GGA-PBE gives Cr4CuS8V (space group F-43m) ((001)-plane biaxial strain: +3%) (remark: not the ground state) a maximum spin magnetic moment on a single atom of 2.868 μ_B, a strain energy of 11.99 meV atom⁻¹ and an average in-plane stress (σxx + σyy)/2 (tensile > 0) of 3.620 GPa.
r2SCAN+D3(BJ)-ATM predicts that GaO3Sc (space group R3c) has a volume per atom of 10.5 A^3/atom.
GGA-PBE predicts that CsNiCl3-type cesium cadmium tribromide (ε_[0001] = +1%, uniaxial) has an average electron effective mass of 0.32 m₀.
GGA-PBEsol predicts that AuInO (space group P-42m) has an E_f of -0.15 eV atom⁻¹.
GGA-PBEsol predicts that AlTa (space group P4/mmm) (ε_[001] = +1%, uniaxial) has a volume per atom of 16.5 A^3/atom.
PW91 gives CCrNTi (space group P4/mmm) (remark: not the ground state) a density of states within about 0.2 eV of the Fermi energy of 0.586 states/eV per atom, a Fermi-surface average of vF of 3.401 10⁵ m/s, a spin polarization around the Fermi energy of 45.95 % and a maximum spin magnetic moment on a single atom of 1.817 μ_B.
GGA-PBEsol predicts that PbSi2 (space group P3m1) has a C33 of 114.7 GPa, a C44 of 29.52 GPa, a Hill-averaged Poisson ratio of 0.263, a longitudinal wave speed cL in a polycrystal of 4.218 km/s, a speed of sound (shear waves, polycrystal) of 2.391 km/s and an elastic-constant Debye temperature TD of 267.2 K.
LDA gives CGe2O2 (space group I-4m2) ((001)-plane biaxial strain: +0.5%) a strain energy of 0.494 meV atom⁻¹ and an average in-plane stress (σxx + σyy)/2 (tensile > 0) of 1.431 GPa.
LDA gives fcc nickel a density of states within about 0.2 eV of the Fermi energy of 1.666 states/eV per atom, a Fermi-surface average of vF of 2.841 10⁵ m/s, a spin polarization around the Fermi energy of -78.96 % and a maximum spin magnetic moment on a single atom of 0.658 μ_B. When it is measured, the ordered moment is 0.6 μB (for Ni, reduced to saturation at 0 K).
PBE+D3(BJ) predicts that molybdenum(III) bromide (MoBr3) (space group P63/mcm) (ε_biax = +1.6% in the (10-10) plane, all other strains zero) has a density of states within about 0.2 eV of the Fermi energy of 0.137 states/eV per atom, a spin polarization around the Fermi energy of 26.98 %, a maximum spin magnetic moment on a single atom of 1.770 μ_B, a strain energy of 2.318 meV atom⁻¹ and an average in-plane stress (σxx + σyy)/2 (tensile > 0) of 0.915 GPa.
LDA predicts that Cu2Au2TeSe (space group Amm2) has a density of states within about 0.2 eV of the Fermi energy of 0.108 states/eV per atom.
PET-OMat-S (machine-learned potential) predicts that Al3AsBi2 (space group P3m1) has a volume per atom of 30.0 A^3/atom.
PBEsol+SOC gives manganese monotelluride (MnTe) (space group P63/mmc) ((0001)-plane biaxial strain: +3.6%) a total magnetic moment per atom of 0.00 Bohr magnetons per atom.
PET-OMat-S (machine-learned potential) gives chromite (FeCr2O4) (ε_[110] = -1%, uniaxial) a strain energy of 0.722 meV atom⁻¹ and a uniaxial stress σ (positive in tension) of -2.024 GPa.
SevenNet-l3i5 (machine-learned potential) predicts that BaSr2O3 (space group P-3m1) (-3% uniaxial strain along [0001]) has a min. optical phonon freq. at Γ (imag. as negative) of 69.58 1/cm.
revTPSS gives Cr2AgTe4 (space group Fd-3m) a density of states within about 0.4 eV of the Fermi energy of 0.304 states/eV per atom, a spin polarization around the Fermi energy of 30.87 % and a maximum spin magnetic moment on a single atom of 2.998 μ_B.